First-principles data

In2GaP3 (space group P-4m2) by vdW-DF3-opt2 => volume 24.0 Å³ per atom
HfMo2N2 (space group Immm) by r2SCAN meta-GGA => volume 12.0 Å³ per atom
triclinic Ca2VCrF10 (space group P-1), P = 6 GPa by r2SCAN meta-GGA => volume 12.3 Å³ per atom
orthorhombic MoAg2 (space group Immm) by SevenNet-0 (machine-learned potential) => volume 16.8 Å³ per atom
orthorhombic Rb2AgAuCl5F (space group Fmm2) by PET-MAD-S 1.6+D3(BJ) (machine-learned potential) => volume 26.1 Å³ per atom
Zr3Ni2Cu (space group P4/mmm) by EAM (force field) => volume 15.8 Å³ per atom
tetragonal C5H5NO (space group P41212), P = 4 GPa by HSE06+D3 => volume 7.7 Å³ per atom [observed: C5H5NO (P41212) at ambient pressure: volume = 9.10 Å³/atom (295 K, diffraction)]
Pt3Cu2 (space group R-3m), at 5 GPa by HSE06 hybrid DFT => volume 13.7 Å³ per atom